Simulation summary

At the r²SCAN+rVV10 level, BaBi2Te4 [Pnma] shows a volume of 37 Å³/atom.
According to r2SCAN meta-GGA, MgZnP4 [P2_1/c] has a volume of 21 Å³/atom.
According to HSE06 hybrid DFT, TiSi2O6 [P43212] has a volume of 15 Å³/atom.
At the r²SCAN+U level, NiV2O6 (nickel metavanadate) [P2/m] shows a volume of 12 Å³/atom. Experimentally, NiV2O6 (P-1) has a volume of 10.88 Å³/atom (diffraction).
According to HSE06 hybrid DFT, CdSiP2 [I-42d] has a volume of 21 Å³/atom.
At the HSE06 hybrid DFT level, Gd7AlNbV7O32 [Cm] shows a volume of 13 Å³/atom.
At the r²SCAN+rVV10 level, PtTe [P4/nmm] shows a volume of 22 Å³/atom. Experiment gives PtTe (P63/mmc) a volume of 19.93 Å³/atom (diffraction).
According to r2SCAN meta-GGA, Na8Mg2In4SnGeTeSe4S11 [P1] has a volume of 28 Å³/atom.